optB88-vdW gives the (101) facet of Ti4WGe3 in I4/mcm, #140 (slab thickness = 4.5 Å) (remark: doubtful: it includes the strain energy of another functional's geometry) a surface formation energy of 1.88 J m-2.
DD-r²SCANH predicts that ferroelectric LiNbO3 has a calculated widest DOS gap near the Fermi level E_F of 5.709 eV and a calculated E_gap (HOMO-LUMO) of 5.709 eV. Experimentally, LiNbO3 (R3c) has a band gap of 4.0 eV (trigonal).
HSE06 predicts that a hafnium atom occupying a tantalum lattice site (HfTa) in TaIrSi in Pnma, #62 (1/8 substitution) (remark: doubtful: it includes the strain energy of another functional's geometry) has a substitution energy of -0.72 eV.
HSE06+D3 gives a sheet of HfZrSe3Te in C2/m (1 layer) a calculated bandgap of 0.65 eV.
HSE06 gives an isolated sheet of In2SiS2Se in P-1, #2 (2 layers thick) a calculated bandgap of 2.14 eV.
HSE06 gives a palladium atom occupying a copper lattice site (PdCu) in BaCuSi in P-6m2, #187 (1/12 substitution) a substitution energy of -1.06 eV.
r2SCAN predicts that Ba2Ti13O22 in Cmce has a cell parameter a of 11.64 angstrom, a cell length b of 9.983 angstrom and a lattice constant c of 14.08 angstrom. Experimentally, it has a = 11.671, b = 10.061, c = 14.12 Å (diffraction, on the paper's own axes).
HSE06 predicts that the (10-10) surface of NiIn6Bi2 in P-62m (6.9 Å film) has a work function Φ of 4.23 eV.
r2SCAN predicts that Ru4Bi7Pb in Cm, #8 (remark: doubtful: the cell and its end members may not have kept one structure) has a ΔE_mix vs. Pnnm RuBi2 and Pnnm RuPb2 of 22.08 meV per atom.
LDA gives the (100) facet of Nb3B4 in Immm, #71 (slab thickness = 7.8 Å) a work function Φ of 4.30 eV. Experimentally, Nb3B4 (Immm) has a work function of 3.89 eV (298 K).
r²SCAN+SOC predicts that the (110) facet of Ta5Cu in C2/m, #12 (slab thickness = 12.8 Å) (remark: doubtful: it includes the strain energy of another functional's geometry) has a surface formation energy of 2.86 J m-2.
PBEsol gives LaCoNiP2 in I-4m2 a density of electronic states g(E) within roughly 0.2 eV on either side of the Fermi level of 0.881 states/eV per atom, a spin polarization P close to the Fermi level of -28.23 %, a G_H of 45.85 GPa, an isotropic Young's modulus in the Voigt–Reuss–Hill (VRH) scheme of 121.5 GPa, a C11 of 240.3 GPa and a C12 of 61.48 GPa.
r2SCAN gives TaWMo in I4mm, #107 a volume per atom of 16.4 A^3/atom.
HSE06 gives a bromine atom occupying a sulfur lattice site (BrS) (site 1 of 3) in wurtz-stannite Cu2ZnSiS4 (1/16 substitution) a cell parameter a of 7.354 angstrom, a cell length b of 6.607 angstrom, a lattice constant c of 6.192 angstrom, an avg. dopant–NN distance (4 neighbors) of 2.604 angstrom and a volume change per atom of 2.590 %.
SevenNet-l3i5 (machine-learned potential) gives neutral phosphorus on the aluminum site (PAl) in Ga3Al2P3Sb2 in Cm, #8 (30-atom cell, μ_i = μ_i(pure element)) a formation energy of 2.05 eV.
r2SCAN predicts that an antimony atom occupying a nitrogen lattice site (SbN) (site 4 of 6) in AlB2N3 in Pm, #6 (1/36 substitution) has a cell parameter a of 4.983 angstrom, a cell length b of 2.751 angstrom, a lattice constant c of 6.722 angstrom, an avg. dopant–NN distance (4 neighbors) of 2.148 angstrom and a volume change per atom of 4.690 %.
HLE16 predicts that the (100) facet of AgCuIn2Se4 in I-42m, #121 (slab thickness = 14.8 Å) has a conduction band minimum below the vacuum level of 6.47 eV.
PBEsol gives BaAu2InBi in I-4m2, #119 (remark: without LO-TO splitting) a highest optical phonon frequency at Γ of 129 cm^-1.
r²SCAN+D3(BJ) gives the (100) facet of Ga2Al3O8 in C2/m, #12 (slab thickness = 13.5 Å) a density of electronic states g(E) within roughly 0.2 eV on either side of the Fermi level of 0.552 states/eV per atom.
r2SCAN predicts that Ca8Zn3CdSi4 in Pm-3m, #221 has a volume per atom of 23.9 A^3/atom.
GAM gives the neutral hydrogen interstitial (H_{i}) in W2S3Se in Imm2, #44 (24-atom cell, μ_i = μ_i(pure element)) (remark: doubtful: it includes the strain energy of another functional's geometry) a formation energy of 1.57 eV.
LDA gives the (100) facet of K2S3 in Cmc21, #36 (slab thickness = 14.3 Å) a calculated lowest direct band-gap energy E_dir of 1.277 eV.
PBEsol gives Sn substituting for Ge (4-fold site) in Sr2MgAu4Ge3 in C222 (1 in 9) a substitution energy of -0.31 eV.
r²SCAN+D3(BJ)-ATM predicts that the (110) facet of NbRhAl2 in P4/mmm, #123 (slab thickness = 6.2 Å) has a density of electronic states g(E) within roughly 0.2 eV on either side of the Fermi level of 0.750 states/eV per atom.